Computed values

Calculations on a N_O center (1-fold site) in AgCrO3F (No. 12) (doped with 8.33% nitrogen) with rVV10 yield a net spin moment of the cell of 1 μB and a largest spin moment on one atom of 0.282 μB.
Calculations on Nb3WC4 (Fmm2) with DFT-PBEsol yield a volume of 11.1 Å³ per atom.
With EAM (force field), we obtain for the (100) β-TiCu4 surface (t_film = 6.7 Å) a surface energy of 1.62 J/m².
With PET-OMat-S (machine-learned potential), we obtain for Ta3Ir (No. 223) an energy of formation of -0.48 eV per atom.
Calculations on a neutral O interstitial in Y3Zn2Ga (P4/mmm) (24-atom cell, from the pure elements) with OFR2 (remark: doubtful: it includes the strain energy of another functional's geometry) yield a defect formation energy of -4.53 eV.
With TASK, we obtain for the (0001) 9R Li surface (No. 166) (t_film = 5.0 Å) (remark: doubtful) a work function of 3.28 eV. When Li (Im-3m) is measured, the work function is 2.93 eV.
Calculations on a Cu_Ga center in LaAu5Ga2Sn (No. 123) (1 in every 8 substituted) with DFT-PBEsol yield a density of states within about 0.4 eV of the Fermi level of 0.410 states/eV per atom.
Calculations on fcc Ac with DFT-PBEsol yield a bulk modulus of 26 GPa.
Calculations on O substituting for P in BaPd2P4 (I4/mmm) (1 in 16) with r2SCAN+D3(BJ) yield a substitution energy of -0.46 eV.
Calculations on an As_P center (site 2 of 3) in InAl4N2P3 (No. 160) (doped with 4.76% arsenic) with DFT (r2SCAN) yield a lattice constant a of 3.653 Å, a lattice constant c of 44.91 Å, a mean distance from the doped site to its 4 nearest neighbours of 2.363 Å and a change in volume per atom of 0.311 %.
With r2SCAN+rVV10, we obtain for the (11-20) LaPbSbO6 surface (No. 149) (t_film = 5.5 Å) an electron affinity of 4.98 eV.
With LAK, we obtain for HfTa2Si2 (No. 127) (remark: doubtful: it includes the strain energy of another functional's geometry) an energy of formation of -0.65 eV per atom.
With hybrid DFT (HSE06), we obtain for Sn substituting for Bi in a sheet of SiBiTe3 (1 in 6) a theoretical widest gap near the Fermi level of 0.969 eV, a net spin moment of the cell of 1 μB and a largest spin moment on one atom of 0.178 μB.
With DFT (r2SCAN), we obtain for a Rh_Ni^0 center in Rh2NiGa3 (No. 123) (supercell of 24 atoms) a mean outward shift of the defect site's first shell of neighbours of 0.044 Å and a largest shift of a host atom of 0.044 Å.
Calculations on an atomically thin sheet of NbTi2Sn2S10 (No. 12) (layer count 2) with DFT (LDA) yield a theoretical band gap of 0.00 eV.
Calculations on the (101) Hf4CuGa surface (No. 124) (t_film = 6.1 Å) with BEEF-vdW yield a work function of 3.90 eV.